First-principles data

PBEsol run on CeZnSbO [P4/nmm, tetragonal] finished: theoretical band gap = 0.00 eV
LAK run on InAlN2 (indium aluminum nitride) [Pna21, orthorhombic], (100) facet, 8.6 Å thick film finished: theoretical band gap = 1.40 eV [observed: Al0.5In0.5N (alloy, wurtzite, P63mc): optical gap 2.56 eV (film, sputtered on sapphire, degenerate n-type 10^20-10^21 cm-3, Burstein-Moss shifted)]
vdW-DF-cx run on HfTiO4 (hafnium titanium oxide) [P21212, orthorhombic], (010) facet, 10.1 Å thick film finished: theoretical band gap = 2.87 eV [observed: HfTiO4 (orthorhombic, Pbcn): optical gap 3.42 eV (film, as deposited, indirect allowed transition, XPS Hf:Ti 0.48:0.52, optical absorption)]
HSE06@PBE run on BiSbTe3 [R3m, rhombohedral], sheet, 2L finished: theoretical band gap = 0.70 eV
PBE+D3(BJ) run on Sb2Te3 [R-3m, rhombohedral], sheet, 3L finished: theoretical band gap = 0.27 eV [observed: bulk Sb2Te3 (R-3m): band gap 0.3 eV (300 K)]
RPBE run on Pd-Ni-Au compound PdNiAu2 [P4/mmm, tetragonal] finished: theoretical band gap = 0.00 eV
PBEsol run on AlN [F-43m], (110) surface, 7.8 Å film finished: theoretical band gap = 2.23 eV [observed: bulk AlN (zincblende, F-43m): band gap 5.34 eV]
LDA run on TiPtSiGe(100) [Pmn21, orthorhombic], 7.3 Å thick film finished: theoretical band gap = 0.00 eV
PBEsol run on 3R-MoS2, sheet, 5L finished: theoretical band gap = 0.73 eV
LDA (VWN) run on Mo-Co compound MoCo, (101) film, approx. thickness: 8 Å, orientation: {111} (parent cubic basis) finished: theoretical band gap = 0.00 eV
optB88-vdW run on LaRhGe3 (lanthanum rhodium germanide) [I4mm, tetragonal], (100) facet, 8.9 Å thick film finished: theoretical band gap = 0.00 eV [observed: bulk LaRhGe3 (I4mm): band gap 0 eV (a metal, no gap)]
PBE0 run on Al5GaN6 (aluminum gallium nitride) [C2/m, monoclinic] finished: theoretical band gap = 5.83 eV
PBE run on HfZrO4 (hafnium zirconium oxide) [I-4m2, tetragonal], (100) facet, 8.0 Å thick film finished: theoretical band gap = 3.93 eV
GW (G0W0 from PBEsol) run on 3C-SiC [F-43m] finished: theoretical band gap = 2.25 eV [observed: band gap 2.36 eV (3C, 298 K)]
PBE+D3(BJ) run on BaCdPF(100) [P4/nmm, tetragonal], 10.9 Å thick film finished: theoretical band gap = 1.07 eV
HSE06 run on ZrHfN2 (zirconium hafnium nitride) [P-6m2, hexagonal] finished: theoretical band gap = 0.00 eV
revPBE run on Mg-Sn-Bi compound MgSnBi2 [R3m, rhombohedral], (11-20) facet, 4.8 Å thick film finished: theoretical band gap = 0.67 eV
HSE06@PBE run on SnGeSi2O8 [P1, triclinic] finished: theoretical band gap = 4.86 eV
PBEsol run on RbGdS2 (rubidium gadolinium sulfide) [R-3m, rhombohedral], (11-20) facet, 6.1 Å thick film finished: theoretical band gap = 1.16 eV [observed: RbGdS2 (R-3m): band gap 3.86 eV (doped, band edge in photoluminescence excitation)]
PBEsol run on LuNiP (lutetium nickel phosphide) [F-43m, cubic], (110) facet, 6.1 Å thick film finished: theoretical band gap = 0.00 eV
PBEsol run on InGaN2 (indium gallium nitride) [P-4m2, tetragonal] finished: theoretical band gap = 0.15 eV [observed: In0.5Ga0.5N (alloy, wurtzite, P63mc): band gap 1.75 eV (film, 295 K, optical absorption)]
r2SCAN run on Rh-Al compound RhAl3 [P4/mmm, tetragonal] finished: theoretical band gap = 0.00 eV
r²SCAN0 run on Na2LiRh3O6 (sodium lithium rhodium oxide) [C2/m, monoclinic] finished: theoretical band gap = 4.38 eV
HSEsol run on Rb2KF3 (rubidium potassium fluoride) [C2/c, monoclinic] finished: theoretical band gap = 7.73 eV